DFT results

According to r²SCAN+rVV10, the Ta-Nb-W-Mo compound Ta3NbWMo3 [Cmm2] has a density of states within about 0.2 eV of the Fermi level of 0.694 states/eV per atom. Experiment gives Pd (Fm-3m) a shear modulus of 44 GPa (fcc), a Young's modulus of 117 GPa (fcc), a C11 of 227.1 GPa (cubic, single crystal) and a C12 of 177.1 GPa (single crystal, 293 K, ultrasonic). According to r²SCAN, face-centered cubic palladium has a density of states within about 0.2 eV of the Fermi level of 2.045 states/eV per atom, a mean Fermi velocity of 2.923 10⁵ m/s, a shear modulus (Hill average) of 40.32 GPa, a Young's modulus (Hill average) of 112.8 GPa, an elastic constant C11 of 213.0 GPa and an elastic constant C12 of 170.5 GPa. According to revPBE, Ni2WSn [Fm-3m] (on the lattice of Ni2MnSn) has a density of states within about 0.2 eV of the Fermi level of 1.040 states/eV per atom, a mean Fermi velocity of 2.911 10⁵ m/s and a largest spin moment on one atom of 0.000 μB. In experiments on ZrRu (Pm-3m) at ambient pressure, the melting point is 2403 K. According to PBEsol, B2 ZrRu [Pm-3m] (at 4 GPa) has a density of states within about 0.2 eV of the Fermi level of 0.296 states/eV per atom and a melting point of 2495 K. According to PBEsol, tin germanide (SnGe) [R-3m] (-1.5% biaxial strain in the (0001) plane) (remark: doubtful: the k-mesh, or the interpolation on it, may be too coarse) has a density of states within about 0.2 eV of the Fermi level of 0.050 states/eV per atom. At the PW91 level, HfZrNb2N4 [Pmm2] shows a density of states within about 0.2 eV of the Fermi level of 0.439 states/eV per atom. At the PBE level, cobalt palladium silicide (Co2PdSi6) [Immm] shows a density of states within about 0.2 eV of the Fermi level of 0.273 states/eV per atom. At the PBE level, Si2CGe [R3m] shows a density of states within about 0.2 eV of the Fermi level of 0.099 states/eV per atom. According to optB88-vdW, tungsten pentoxide [Cmmm] has a density of states within about 0.2 eV of the Fermi level of 0.259 states/eV per atom. At the PBEsol level, NbGeSb [P4/nmm] (+1.5% uniaxial strain along [110]) shows a density of states within about 0.2 eV of the Fermi level of 0.281 states/eV per atom, an energy relative to the unstrained cell of 3.324 meV/atom and a uniaxial stress, positive in tension of 3.701 GPa. At the rSCAN level, manganese palladium antimonide (MnPd2Sb) [Fm-3m] (on the lattice of MnCo2Sb) shows a density of states within about 0.2 eV of the Fermi level of 0.349 states/eV per atom, a mean Fermi velocity of 6.677 10⁵ m/s, a spin polarisation near the Fermi level of -13.03 % and a largest spin moment on one atom of 3.827 μB. At the PBE level, D022 tantalum trialuminide (-2% uniaxial strain along [001]) shows a density of states within about 0.2 eV of the Fermi level of 0.161 states/eV per atom, a mean Fermi velocity of 3.396 10⁵ m/s, an energy relative to the unstrained cell of 5.285 meV/atom and a uniaxial stress, positive in tension of -5.290 GPa. According to PBE, the Fe-Ni compound Fe5Ni [Cmmm] (+1.5% biaxial strain in the (001) plane) has a density of states within about 0.2 eV of the Fermi level of 0.818 states/eV per atom, a spin polarisation near the Fermi level of -56.00 %, a largest spin moment on one atom of 2.679 μB, an energy relative to the unstrained cell of 4.797 meV/atom and a mean in-plane stress, positive in tension of 4.496 GPa. At the PBE level, the Au-Ag-Sn compound AuAg2Sn3 [Fmm2] (-3% uniaxial strain along [100]) shows a density of states within about 0.2 eV of the Fermi level of 0.345 states/eV per atom. According to SCAN, the Li-Mg-Mn-Pd compound Li2MgMnPd4 [R-3m] (-3.6% biaxial strain in the (0001) plane) has a density of states within about 0.2 eV of the Fermi level of 0.211 states/eV per atom, a spin polarisation near the Fermi level of 0.57 %, a largest spin moment on one atom of 4.081 μB, an energy relative to the unstrained cell of 26.56 meV/atom and a mean in-plane stress, positive in tension of -8.549 GPa. According to PBE, AgBSi [P63/mmc] (at 7.5 GPa) has a density of states within about 0.2 eV of the Fermi level of 0.143 states/eV per atom. At the revPBE level, SnSb2S2Te2 [I-4m2] (remark: doubtful) shows a density of states within about 0.2 eV of the Fermi level of 0.350 states/eV per atom. According to PBE, C15 CaPd2 [Fd-3m] (at 12 GPa) has a density of states within about 0.2 eV of the Fermi level of 0.552 states/eV per atom. At the PBE level, Ru6Ge2Si [P-6] (on the lattice of Pd6Ge2Si) shows a density of states within about 0.2 eV of the Fermi level of 1.496 states/eV per atom, a largest spin moment on one atom of 0.001 μB and a spin polarisation near the Fermi level of -14.86 %. According to PBEsol, RuNbO4 [Cmmm] has a density of states within about 0.2 eV of the Fermi level of 0.687 states/eV per atom, a spin polarisation near the Fermi level of -19.01 % and a largest spin moment on one atom of 0.253 μB. At the PBEsol level, NbTiN2 [P4/mmm] (on the lattice of HfTiN2) shows a density of states within about 0.2 eV of the Fermi level of 0.465 states/eV per atom, a mean Fermi velocity of 7.922 10⁵ m/s, a shear modulus (Hill average) of 150.1 GPa, a Young's modulus (Hill average) of 375.9 GPa, an elastic constant C11 of 445.4 GPa and an elastic constant C12 of 205.3 GPa. At the LDA level, yttrium aluminum arsenide (YAlAs2) [P4/mmm] (remark: doubtful) shows a density of states within about 0.2 eV of the Fermi level of 0.249 states/eV per atom. According to PBE, CaBiI [Fmmm] (at 2 GPa) has a density of states within about 0.2 eV of the Fermi level of 0.236 states/eV per atom. According to r²SCAN, barium copper hafnium oxide (BaCuHfO4) [I4mm] (at 8 GPa) (remark: doubtful) has a density of states within about 0.2 eV of the Fermi level of 0.090 states/eV per atom. According to PBEsol, the La-Pd-Cd-Cu compound LaPdCdCu [F-43m] has a density of states within about 0.2 eV of the Fermi level of 0.534 states/eV per atom and a mean Fermi velocity of 5.546 10⁵ m/s. At the r²SCAN level, the Nb-Ru-Al compound NbRu2Al [Fm-3m] shows a density of states within about 0.2 eV of the Fermi level of 0.043 states/eV per atom. At the LDA level, Hf3ZrN2 [Amm2] shows a density of states within about 0.2 eV of the Fermi level of 0.446 states/eV per atom. At the LDA (VWN) level, molybdenum nickel silicide (MoNi2Si6) [P-3m1] (at 5 GPa) shows a density of states within about 0.2 eV of the Fermi level of 0.283 states/eV per atom. According to r²SCAN+rVV10, lithium molybdenum sulfide (LiMo3S6) [P-3m1] (on the lattice of LiMo3Se6) has a density of states within about 0.2 eV of the Fermi level of 0.579 states/eV per atom. According to PBEsol, Li2Ni3Ga [R-3m] has a density of states within about 0.2 eV of the Fermi level of 0.597 states/eV per atom, a shear modulus (Hill average) of 54.16 GPa, a Young's modulus (Hill average) of 139.0 GPa, an elastic constant C11 of 185.4 GPa, an elastic constant C12 of 67.80 GPa and an elastic constant C13 of 64.65 GPa. According to PBEsol, cadmium magnesium cobalt oxide (CdMg2CoO4) [Pm] (remark: doubtful) has a density of states within about 0.2 eV of the Fermi level of 0.102 states/eV per atom and a spin polarisation near the Fermi level of -83.64 %. According to PBEsol, RuO2 [P42/mnm] has a density of states within about 0.2 eV of the Fermi level of 0.600 states/eV per atom.